DFT results

PBEsol run on tetragonal C1 In2 S1 (space group I4̄2d, tetragonal) finished: computed smallest direct gap = 0.641 eV
mBEEF run on cubic K1 N2 V1 (space group Fd3̄m, cubic) finished: computed smallest direct gap = 0.778 eV
HSE06 run on orthorhombic Ba1 Cd3 O4 (space group Cmmm, orthorhombic) finished: computed smallest direct gap = 0.986 eV
HISS run on rhombohedral Mg2 Pb5 S5 Se2 (space group R3m, rhombohedral) finished: computed smallest direct gap = 1.233 eV
PBEsol0 run on tetragonal ordered Rb₁.₅Na₀.₅S (space group P4̄m2, tetragonal), on the lattice of Cs3NaS2 finished: computed smallest direct gap = 3.221 eV
GW (G0W0 from r2SCAN) run on triclinic C₂₂H₁₀Cl₄N₂ (space group P1̄, triclinic), at 3 GPa finished: computed smallest direct gap = 2.963 eV
r2SCANh run on monoclinic ordered KFeAl₀.₅Ga₀.₅H₆ (space group C2, monoclinic), +3% biaxial strain in the (001) plane, other dimensions held finished: computed smallest direct gap = 2.828 eV
B1WC run on orthorhombic BaSi₂ finished: computed smallest direct gap = 1.655 eV; vs measured: BaSi2 (Pnma): smallest direct gap 1.39 eV (film, 500 nm, 295 K, direct absorption edge from photocurrent spectrum)
PBEsol+D3(BJ) run on rhombohedral I2 La2 Pb1 (space group R3̄m, rhombohedral), +1% biaxial strain in the (001) plane finished: computed smallest direct gap = 0.450 eV
GW (G0W0 from PBE) run on cinnabar-type HgSe, at 0.5 GPa finished: computed smallest direct gap = 1.349 eV; vs measured: HgSe (F-43m) at ambient pressure: band gap 0.0 eV (zero-gap material)
DSH+SOC run on orthorhombic Ge1 S1 Se1 (space group Ima2, orthorhombic), on the lattice of SiSSe finished: computed smallest direct gap = 3.214 eV
HSEsol run on trigonal Al4 B1 Ga1 P6 (space group P3m1, trigonal) finished: computed smallest direct gap = 1.694 eV, hole effective mass (harmonic mean over directions) = 0.365 m₀
HSE06+D3 run on monoclinic C₂H₈FN₄O₄P (space group Cc, monoclinic) finished: computed smallest direct gap = 6.697 eV
GW (G0W0 from PBE) run on monoclinic La2 O6 Pt1 Zn1 (space group P2₁/c, monoclinic) finished: computed smallest direct gap = 3.078 eV
HSE06 run on rhombohedral Cl6 In2 Pb1 Zn1 (space group R3̄, rhombohedral) finished: computed smallest direct gap = 3.458 eV
DD-PBE0 run on monoclinic Mg1 O8 P2 Sn1 (space group C2/m, monoclinic) finished: computed smallest direct gap = 6.779 eV
PBEsol run on tetragonal Ag1 H1 Ra1 S1 (space group P4/nmm, tetragonal) finished: computed smallest direct gap = 1.377 eV
PBEsol0 run on monoclinic ordered Cs₂Zn₀.₅Cd₀.₅SbH (space group Pm, monoclinic), +0.5% uniaxial strain along [001] finished: computed smallest direct gap = 2.530 eV
HSE06 run on La3Au3Bi4 (space group I-43d) finished: computed smallest direct gap = 0.797 eV
vdW-DF2 run on monoclinic Se6 Sr1 Zn5 (space group C2/m, monoclinic) finished: computed smallest direct gap = 1.240 eV
SCAN run on trigonal As1 B2 P1 (space group P3m1, trigonal), +2.4% biaxial strain in the (0001) plane finished: computed smallest direct gap = 2.322 eV
HSE06 run on InAl7As7Sb (space group Cm) finished: computed smallest direct gap = 1.904 eV
HSE12s+SOC run on Ga3AlPSb3 (space group Pmm2) finished: computed smallest direct gap = 0.672 eV
TASK run on tetragonal Co5 Sb5 V4 (space group I4̄, tetragonal) finished: computed smallest direct gap = 1.227 eV
N12 run on Ba2Bi2O5 (space group P21/c), at 4.5 GPa finished: computed smallest direct gap = 2.078 eV
HSE06 run on monoclinic Cd2 K2 Pb1 Te4 (space group C2/m, monoclinic), -1% uniaxial strain along [100] finished: computed smallest direct gap = 2.142 eV, ΔE vs. the undeformed cell = 0.497 meV/atom, axial stress under uniaxial loading (tensile positive) = -0.379 GPa
B3LYP run on orthorhombic K2 Li1 P1 (space group Cmcm, orthorhombic) finished: computed smallest direct gap = 2.382 eV
SCAN run on hexagonal C1 In2 N2 O2 (space group P6₃/mmc, hexagonal) finished: computed smallest direct gap = 2.530 eV
DD-r2SCANH run on CsPdO6Br (space group P312), on the lattice of CsPdO6I finished: computed smallest direct gap = 3.217 eV
HSE06 run on Mg3HgS4 (space group P-43m) finished: computed smallest direct gap = 3.009 eV, hole effective mass (harmonic mean over directions) = 0.567 m₀
HSE06 run on monoclinic Pb7 S6 Se2 Sn1 (space group P2/m, monoclinic), +3% biaxial strain in the (100) plane finished: computed smallest direct gap = 0.483 eV, ΔE vs. the undeformed cell = 15.12 meV/atom, average of the two in-plane principal stresses (tension taken as positive) = 2.928 GPa
HSE06+D3 run on triclinic C₆H₈N₁₀O₁₀ (space group P1̄, triclinic), +1% biaxial strain in the (001) plane finished: computed smallest direct gap = 3.624 eV, ΔE vs. the undeformed cell = -0.076 meV/atom, average of the two in-plane principal stresses (tension taken as positive) = 0.289 GPa